First-principles data

1. cubic NaNpF₆ (space group #225): r2SCAN+U volume 20.5 Å³ per atom
2. La2Rh4Bi3Sb (space group P-4m2): r2SCAN volume 23.2 Å³ per atom
3. monoclinic Cs₂CuPu₃O₁₂ (space group #12): r2SCAN volume 17.1 Å³ per atom
4. rhombohedral Sr₂Rh₃Cu (space group #166): r2SCAN volume 18.8 Å³ per atom
5. tetragonal Ca₂AlSi₂ (space group #127): r2SCAN volume 21.5 Å³ per atom
6. cubic Ba₂PdPuO₆ (space group #225): r2SCAN volume 14.8 Å³ per atom
7. monoclinic C₄H₁₀N₂O (space group #14): r2SCAN+rVV10 volume 7.6 Å³ per atom [expt.: volume = 8.20 Å³/atom (150 K, diffraction)]
8. cubic Ni₄AuSe₈ (space group #216): r2SCAN volume 20.1 Å³ per atom
9. monoclinic Ba₃Ti₂₀O₄₀ (space group #12): r2SCAN+U volume 12.2 Å³ per atom
10. trigonal Rb₃PaU₂O₉ (space group #164): r2SCAN volume 16.4 Å³ per atom
11. tetragonal Ti₂Nb₂Rh (space group #139): r2SCAN volume 16.3 Å³ per atom
12. tetragonal Ba₂Pd₃AgSb₄ (space group #115): r2SCAN+rVV10 volume 24.7 Å³ per atom
13. trigonal Ba₂(BO₃)I (space group #164): r2SCAN volume 22.8 Å³ per atom
14. monoclinic Sr₂MnNpO₆ (space group #14): r2SCAN+U volume 14.0 Å³ per atom
15. orthorhombic K₃NpO₄(OH)₂ (space group #56): r2SCAN volume 15.0 Å³ per atom
16. CuNiFe4O8 (space group C2/m): r2SCAN+U volume 10.5 Å³ per atom
17. monoclinic SrEuN₄ (space group #5): r2SCAN volume 14.5 Å³ per atom
18. hexagonal Ti₅Pt₃ (space group #193): r2SCAN volume 16.3 Å³ per atom
19. trigonal FrPtAtO₆ (space group #149): r2SCAN volume 19.3 Å³ per atom
20. orthorhombic Mg₂Cu₂Au₃ (space group #65): r2SCAN volume 15.9 Å³ per atom
21. PuNiIr (space group Imma): r2SCAN volume 16.6 Å³ per atom
22. Nb2Co12As7 (space group P-6): r2SCAN volume 12.6 Å³ per atom
23. tetragonal Ba₂Ir₃AgSn₄ (space group #115): r2SCAN volume 24.1 Å³ per atom
24. Pb(HF2)F3 (space group C2/c): r2SCAN+rVV10 volume 12.4 Å³ per atom
25. trigonal KGaGeO₄ (space group #159): r2SCAN volume 15.8 Å³ per atom
26. hexagonal SrLa₂Ag₆ (space group #191): r2SCAN volume 25.3 Å³ per atom
27. SrPdAl3 (space group Cmcm): r2SCAN volume 20.7 Å³ per atom
28. orthorhombic CsOsTeO₆ (space group #74): r2SCAN volume 14.8 Å³ per atom
29. Y3CoNi2 (space group Pnma): r2SCAN volume 20.6 Å³ per atom
30. orthorhombic NbIr (space group #51): r2SCAN volume 15.9 Å³ per atom [expt.: NbIr (P4/mmm): volume = 15.68 Å³/atom (diffraction)]
31. trigonal Ba₃Lu₂OsO₉ (space group #164): r2SCAN volume 14.8 Å³ per atom
32. orthorhombic Sc₅Zr₅Sn₆ (space group #38): r2SCAN volume 22.8 Å³ per atom